DFT results

cubic InNi3C (Pm-3m) | r²SCAN | formation energy -0.1 eV/atom
trigonal Bi2SeS2 (P321) | rev-vdW-DF2 | density 6.57 g/cm³ | energy above competing phases 24 meV/atom
orthorhombic YGe3 (Cmcm), (041) slab | r²SCAN | work function 4.3 eV
Mg7Be16N15 (C2/m) | SCAN | formation energy -1.2 eV/atom
C14 Cr2Ti (P63/mmc), no spin | r²SCAN | volume 13 Å³/atom [experiment: Cr2Ti (P63/mmc): volume = 14.05 Å³/atom (diffraction)]
alpha-SrSiO3 (C2/c) | r²SCAN | density 3.65 g/cm³ | cohesive energy 6.27 eV/atom [experiment: density = 3.65 g/cm³ (monoclinic)]
Y3Ga4IrO12 (Ia-3) | r²SCAN | magnetic moment 0.0 μB/atom
BaSc4Os2Sn (P4mm) | r²SCAN+rVV10 | magnetic moment 0.0 μB/atom
trigonal BeBaGeO4 (P31c), (0001) slab | r²SCAN (remark: may be polar) | surface energy 1.1 J/m2
Mg12Zn3GaSe16 (R3m) | HSEsol | magnetic moment 0.0 μB/atom
tetragonal Y3S4 (I4/mmm), (100) slab | RPBE | adsorption energy of CO by RPBE -0.47 eV
monoclinic NbRu2O6 (C2/m) | r²SCAN (remark: the magnetic order is undecided) | magnetic moment 0.0 μB/atom
NbSeS2 (P-1) | r²SCAN+rVV10 | volume 20 Å³/atom
NaCl-type SrSe | r²SCAN+rVV10 | calculated least direct gap 3.18 eV [experiment: smallest direct gap = 4.47 eV (single crystal, optical spectra)]
orthorhombic AuNa2As (Cmcm) | r²SCAN+rVV10 | calculated least direct gap 0.59 eV
hexagonal Be2Sc (P6/mmm) | r²SCAN | magnetic moment 0.0 μB/atom
orthorhombic WCo2N3 (Cmc21), (100) slab | r²SCAN | surface energy 0.8 J/m2
orthorhombic ordered Mg0.5Hg0.5Te (Pmc21) | r²SCAN+rVV10 | magnetic moment 0.0 μB/atom
rhombohedral Bi4O9 (R-3m) | r²SCAN | magnetic moment 0.0 μB/atom
Ga4SbAs3 (P3m1) | r²SCAN+rVV10 | formation energy -0.3 eV/atom
tetragonal Al2Ru2Sc (I4/mmm), (001) slab, sites: 2 | RPA, on RPBE's structures | adsorption energy of CO in the RPA -0.58 eV
orthorhombic Zr6Sc2Mg2C3N7 (Cmmm) | phonons alone in r²SCAN, at 300 K | mean free path of electrons at 300 K in r2SCAN 10.9 nm
trigonal Ru2BiO6 (P-31m) | r²SCAN+rVV10 | formation energy -1.2 eV/atom
Ti2Ni3Sb3 (Imm2) | r²SCAN | density 7.07 g/cm³ | energy above competing phases 51 meV/atom | cohesive energy 4.40 eV/atom | states at Fermi level 0.46 per eV per atom